DFT results

CsRbMgMnF6 (Pmmm, no. 47) | PBEsol (remark: doubtful) | average electron effective mass 3.79 mₑ
MoN (Pm-3m), F substituting for N, 1 in 12 | PBEsol | density of states N(E) averaged over approximately E_F ± 0.4 eV 0.402 states/eV per atom
A15 Nb3Si (Pm-3n, no. 223) | HSE06 | density of states N(E) averaged over approximately E_F ± 0.4 eV 0.884 states/eV per atom
TiFe2Al (Fm-3m) | PBEsol+DMFT | maximum dynamically screened moment of a d shell in the paramagnetic state 0.423 Bohr magnetons | largest instantaneous d-shell magnetic moment 1.720 Bohr magnetons | QP mass enhancement 1.509
Cd2SnBr6 (C2/m, no. 12), 2D slab, number of layers: 1 | HISS+SOC | computed energy gap 3.93 eV
Fe3Pt (R-3m, no. 166), Ag_Pt, substituted fraction x = 1/8 | r2SCAN+rVV10 | density of states N(E) averaged over approximately E_F ± 0.4 eV 0.568 states/eV per atom | DOS spin polarization near E_F -49.96 % | net spin magnetisation per cell 72.63 Bohr magnetons | largest atomic spin magnetic moment 3.014 Bohr magnetons
CaZrO3 (Cmcm), (010) surface, 10.3 Å film | HSE06 | ⟨d_NN⟩ 2.105 Å | vertical distance between the film's topmost and bottommost nuclei 9.307 Å | smallest interatomic separation 2.030 Å
rhombohedral Ba2BiTaO6, Ag_Bi, substituted fraction x = 1/4 | HSE06 (remark: doubtful: a hybrid seldom loses a moment, so this one has probably kept a false state from its start) | computed width of the largest electronic gap close to E_F 3.519 eV | computed highest occupied to lowest unoccupied eigenvalue gap 0.000 eV | net spin magnetisation per cell 0.000 Bohr magnetons | largest atomic spin magnetic moment 0.000 Bohr magnetons; vs experimental value: Ba2BiTaO6 (R-3): band gap = 3.2 eV (film, 40 nm, optical absorption)